{"formula": "MgO₂Zn", "sg": "#166", "case": "-0.75% [0001] uniaxial strain", "xc": "HSE06@PBE", "calculated bandgap [eV]": 4.51, "experiment": "Mg0.5Zn0.5O (alloy): band gap 4.5 eV (film, metastable solid solution)"}
{"formula": "Br₃CaCs", "sg": "#194", "xc": "PBEsol", "crystal density [g/cm³]": 3.774, "average distance from each atom to its closest neighbor [Å]": 3.053, "a [Å]": 7.709, "lattice parameter c [Å]": 7.056, "mean bond length between the Ca site and its 6 nearest neighbours [Å]": 2.853, "experiment": "Br3CaCs (Pm-3m): density 3.72 g/cm³ (Eu2+-doped)"}
{"formula": "Li3BiSe3", "sg": "R3c", "xc": "PBEsol", "a [Å]": 11.27, "lattice parameter c [Å]": 8.334, "crystal density [g/cm³]": 5.072, "average distance from each atom to its closest neighbor [Å]": 2.539}
{"formula": "SrSnPb2", "sg": "P4/mmm", "case": "at 1.5 GPa", "xc": "r2SCAN+D3(BJ)", "remark": "doubtful", "DOS near EF (about ±0.2 eV) [states/eV per atom]": 0.357, "average band velocity magnitude at EF [10⁵ m/s]": 5.078}
{"formula": "B2 AlRu", "sg": "#221", "case": "(001) biaxial strain, ε = +1.5%", "xc": "CHGNet 0.3.0 (machine-learned potential)", "strain energy [meV/atom]": 3.932, "avg. in-plane stress (+ = tension) [GPa]": 3.181}
{"formula": "HfZrS4", "case": "sheet", "xc": "PBE", "lowest q = 0 optical phonon frequency ν_opt (minus sign if imaginary) [cm-1]": 51.62}
{"formula": "Al₂CoCu", "sg": "#123", "case": "at p = 2 GPa", "xc": "PBEsol", "DOS near EF (about ±0.2 eV) [states/eV per atom]": 0.470, "average band velocity magnitude at EF [10⁵ m/s]": 4.773, "spin polarisation near the Fermi level [%]": 2.63, "largest local spin magnetic moment μ_spin [Bohr magnetons]": 0.330}
{"formula": "Co₅FeMnPt", "sg": "#47", "case": "-3.6% [001] uniaxial strain", "xc": "SevenNet-0 (machine-learned potential)", "strain energy [meV/atom]": 7.935, "tension-positive uniaxial stress [GPa]": -6.310}
{"formula": "IrNi₃Si₄", "sg": "#9", "case": "+0.8% [001] uniaxial strain", "xc": "PBEsol", "mean atomic volume [A^3/atom]": 12.5}
{"formula": "AlC₃Mo₄", "sg": "#194", "case": "+3% [11-20] uniaxial strain", "xc": "PET-OMAD-S (machine-learned potential)", "strain energy [meV/atom]": 7.200, "tension-positive uniaxial stress [GPa]": 6.554}
{"formula": "Cu", "xc": "LDA", "mean atomic volume [A^3/atom]": 10.9, "experiment": "volume 11.81 Å³/atom (diffraction)"}
{"formula": "O₈SnTiZr₂", "sg": "#121", "xc": "PBE", "remark": "doubtful", "me* [m_0]": 0.74}